Crystal; Space group; Method; Volume per atom [A^3/atom]; measured
zinc-blende MgSe; -; DFT-r2SCAN; 26.3; -
Y₄Te₂SeS₄; C2/m; r2SCAN+rVV10; 26.5; -
Nb₂SbO₆F; Imma; DFT-r2SCAN; 14.1; -
high-temperature cubic KClO₄; -; r2SCAN+rVV10; 16.6; volume = 17.37 Å³/atom (diffraction)
AgCdAlTe3; Cm; DFT-r2SCAN; 32.3; -
CuInGeSe₄; I4̄; DFT-r2SCAN; 25.7; -
2H-AlN; -; DFT-HSE06; 10.4; volume = 10.43 Å³/atom (diffraction)
CsNdZnTe₃; Cmcm; DFT-r2SCAN; 38.6; volume = 36.83 Å³/atom (153 K, diffraction)